r2SCANh gives Ca2SSe in R-3m (+0.75% biaxial strain in the (0001) plane) a calculated minimum direct band gap of 4.074 eV.
DFT-PBEsol predicts that rock-salt SrO in Fm-3m (-1.2% biaxial strain in the (110) plane) has a calculated minimum direct band gap of 3.176 eV. Measurements on unstrained SrO (NaCl structure, Fm-3m) find a smallest direct gap of 5.79 eV (2 K, at X).
DFT-HSE06 gives FeSbS in P2_1/c a calculated minimum direct band gap of 1.655 eV.
DFT-r2SCAN gives SrMg5As4 in P-3m1 a calculated minimum direct band gap of 1.820 eV.
evGW0@PBEsol gives LiNO3 in R-3c a calculated minimum direct band gap of 8.135 eV.
M11 gives Li2NaAs in R3m a calculated minimum direct band gap of 4.653 eV.
SOGGA11-X predicts that CdPb5Se6 in C2/m has a calculated minimum direct band gap of 2.747 eV.
MN12-L gives Zn2Mg2CsAs3 in Pmmm a calculated minimum direct band gap of 1.014 eV.
SCAN gives ScKFr2I6 in Fm-3m a calculated minimum direct band gap of 2.740 eV.
HISS gives HfFeIrTl in F-43m (remark: doubtful) a calculated minimum direct band gap of 0.885 eV.
vdW-DF2 predicts that MgNa2SiTe4 in I-42m has a calculated minimum direct band gap of 0.685 eV.
HISS predicts that Mn2SnSe4 in Cmmm has a calculated minimum direct band gap of 1.664 eV and a maximum spin magnetic moment on a single atom of 4.637 Bohr magnetons.
r2SCAN+D3(BJ)-ATM predicts that monoclinic NbAlO4 in C2/m (-2% biaxial strain in the (001) plane) has a calculated minimum direct band gap of 4.285 eV.
r2SCANh gives Li2CsP in R-3m a calculated minimum direct band gap of 1.513 eV.
DD-r2SCANH gives SrBaICl3 in R3m a calculated minimum direct band gap of 7.334 eV.
DFT-HSE06 predicts that AlInZnSe3Te in P1 has a calculated minimum direct band gap of 2.144 eV.
DFT-PBEsol predicts that PbSr4Se5 in I4/m (on the lattice of Sr4PbS5) has a calculated minimum direct band gap of 2.120 eV.
TPSS gives Zn4CdS3Te2 in Imm2 a calculated minimum direct band gap of 0.918 eV.
DFT-HSE06 gives AlB2N3 in P3m1 a calculated minimum direct band gap of 5.803 eV.
HISS+SOC predicts that chalcopyrite MgGeP2 (-1% biaxial strain in the (100) plane) has a calculated minimum direct band gap of 2.278 eV, an E_strain of 1.588 meV/atom and an average in-plane normal stress (+ tensile, − compressive) of -1.186 GPa. As measured, unstrained MgGeP2 (sphalerite, F-43m) has a band gap of 2.0 eV.
DFT-HSE06 predicts that BaMg2Pb3S6 in C2/m has a calculated minimum direct band gap of 1.777 eV.
PBEsol+D3(BJ) predicts that MgS2 in Pa-3 (+2% biaxial strain in the (001) plane) has a calculated minimum direct band gap of 2.534 eV.
HISS predicts that NbTaCa4N6 in C2 has a calculated minimum direct band gap of 3.280 eV, a directionally averaged hole effective mass (harmonic mean) of 0.572 m_e, a modulus of rigidity (Hill average) of 60.63 GPa, a Young's modulus (Voigt–Reuss–Hill average) of 157.8 GPa, an isotropic Poisson ratio (VRH) of 0.301 and an isotropic aggregate V_P of 6.718 km/s.
HISS gives ScCdCuS3 in Cm (on the lattice of CuCdGaS3) a calculated minimum direct band gap of 2.990 eV.
SCAN predicts that InIrNbLi in F-43m has a calculated minimum direct band gap of 1.323 eV.
HSE06+D3(BJ) predicts that BiSb3Te6 in Pm has a calculated minimum direct band gap of 0.316 eV and a directionally averaged hole effective mass (harmonic mean) of 0.037 m_e. As measured, BiSb3Te6 (alloy, R-3m) has a band gap of 0.17 eV (FTIR absorption edge).
DFT-r2SCAN gives wurtzite GaN (+2.4% uniaxial strain along [1-100], other dimensions held) a calculated minimum direct band gap of 2.102 eV. In experiments on unstrained GaN (wurtzite, P63mc), the band gap is 3.4 eV (optical).
HSE12+SOC predicts that VLi2NaO4 in I-42m has a calculated minimum direct band gap of 6.071 eV.
evGW@r2SCAN predicts that Al3In4P6Sb in Cm (+3% shear strain between [001] and [010]) has a calculated minimum direct band gap of 2.023 eV.
r2SCAN0 predicts that Pb4S3Se in P4/mmm has a calculated minimum direct band gap of 1.539 eV.
DFT-HSE06 gives ScVO4 in Cmcm a calculated minimum direct band gap of 4.610 eV. In experiments on ScVO4 (I41/amd), the optical gap is 3.49 eV (77 K, lowest band of the luminescence excitation spectrum).
QSGW predicts that BrF5 in Cmc21 has a calculated minimum direct band gap of 8.783 eV.